PBE0@PBE predicts that trigonal Al3As2Sb [P3m1] has a theoretical minimum direct energy gap of 1.710 eV.
HSE06 hybrid DFT gives monoclinic hafnium titanate (HfTiO4) [P2_1/c] a theoretical minimum direct energy gap of 3.767 eV.
GGA-PBE gives rhombohedral K2NbO6Ta [R3m] ((0001) biaxial strain, ε = -1.5%) a theoretical minimum direct energy gap of 1.957 eV.
GW (G₀W₀@PBE) predicts that zincblende indium monophosphide ((001) biaxial strain, ε = +0.5%) has a theoretical minimum direct energy gap of 0.839 eV. Measurements on unstrained InP (cubic (-43m), F-43m) find a band gap of 1.35 eV.
PBE0@PBE predicts that cubic ClO4Rb [F-43m] ((001) biaxial strain, ε = -1.2%) has a theoretical minimum direct energy gap of 7.822 eV.
HSE06 hybrid DFT gives rhombohedral BiSbSe2Te [R3m] a theoretical minimum direct energy gap of 0.695 eV. When BiSbSe2Te (tetradymite solid solution, R-3m) is measured, the band gap is 0.3 eV (77 K, scanning tunneling spectroscopy).
HSE06@PBE gives orthorhombic CdSe2Zn [Pmc2_1] (keeping the CdZnS2 lattice) a theoretical minimum direct energy gap of 2.159 eV. In the lab, unstrained CdSe2Zn (alloy, F-43m) shows a band gap of 2.1 eV (experimental value quoted from Adachi's 2009 compilation).
GGA-PBEsol gives cubic zinc telluride (ZnTe) [F-43m] a theoretical minimum direct energy gap of 1.251 eV. In the lab, it shows a band gap of 2.2 eV (cubic, 298 K).
DFT-LDA predicts that CaSnO3 [Pm-3m] (on the lattice of PbSnO3) has a theoretical minimum direct energy gap of 2.125 eV.
GGA-PBE predicts that rhombohedral germanium(II) telluride (uniaxial ε_[0001] = +2.4%, ε⊥ = 0) has a theoretical minimum direct energy gap of 0.645 eV.
GGA-PBEsol predicts that rhombohedral PtS7SeSn3 [R3m] ([0001] axis strained uniaxially by -0.5%) has a theoretical minimum direct energy gap of 0.682 eV.
HSE06@PBE predicts that Na3BS3 [C2/c] (+1.5% shear strain between [001] and [010]) has a theoretical minimum direct energy gap of 3.793 eV.
vdW-DF predicts that an atomically thin sheet of silver monobromide (AgBr) has a theoretical minimum direct energy gap of 2.082 eV.
HSE06 hybrid DFT gives rhombohedral aluminum(III) oxide (Al2O3) [R-3] a theoretical minimum direct energy gap of 7.786 eV. Measurements on Al2O3 (sapphire, R-3c) find a band gap of 9.0 eV (300 K).
r2SCAN meta-GGA predicts that rocksalt caesium bromide has a theoretical minimum direct energy gap of 4.890 eV. Measurements on CsBr (Pm-3m) find a band gap of 7.3 eV.
DFT-LDA gives tetragonal HfO8Ti2Zr [P422] ([110] axis strained uniaxially by -3%) a theoretical minimum direct energy gap of 2.797 eV.
r2SCAN meta-GGA gives HfZrO4 [Pc] (-0.5% uniaxial strain along [100]) a theoretical minimum direct energy gap of 4.411 eV.
PBE+D3(BJ) predicts that W2S3Se [Cm] (+2% biaxial strain in the (100) plane, other dimensions held) has a theoretical minimum direct energy gap of 1.557 eV.
HSE06@PBE gives a sheet of PbSnCl4 a theoretical minimum direct energy gap of 3.809 eV.
HSE06@PBE predicts that an atomically thin sheet of GeS4Sn has a theoretical minimum direct energy gap of 1.920 eV.
mBJ gives tetragonal Al5As2Sb3 [I-4m2] a theoretical minimum direct energy gap of 1.447 eV.
GGA-PBE gives a sheet of BiSbTe3 (+0.5% biaxial strain in its plane) a theoretical minimum direct energy gap of 1.036 eV.
HSE06@PBE predicts that trigonal Ga7InSSe7 [P3m1] has a theoretical minimum direct energy gap of 1.613 eV.
HSE06@PBE gives trigonal CdMg3O6Zn2 [P3m1] a theoretical minimum direct energy gap of 2.152 eV.
DFT-LDA predicts that K2NiF4-type calcium orthosilicate [I4/mmm] ((110) biaxial strain, ε = +2%) has a theoretical minimum direct energy gap of 4.874 eV.
HSE06@PBE predicts that BaZrO2Cl2 [P4mm] (at 8 GPa) has a theoretical minimum direct energy gap of 3.987 eV.
GW (G₀W₀@PBE) predicts that monoclinic B3O6Sb [C2] has a theoretical minimum direct energy gap of 6.357 eV.
PBE0@PBE predicts that MgZnS10 [C2/m] (on the lattice of MgCdS10) has a theoretical minimum direct energy gap of 2.533 eV.
GLLB-SC gives monoclinic GeHf5N8 [Pm] a theoretical minimum direct energy gap of 2.647 eV.
HSE06@PBE gives rhombohedral O6Pb2SnZr [R3m] ([0001] axis strained uniaxially by -2.25%) a theoretical minimum direct energy gap of 4.478 eV.
HSE06 hybrid DFT gives orthorhombic Bi2GeSeTe3 [Imm2] a theoretical minimum direct energy gap of 0.267 eV.
GLLB-SC predicts that monoclinic Al2Mg3N4 [C2/c] ((010) biaxial strain, ε = -2.25%) has a theoretical minimum direct energy gap of 5.113 eV.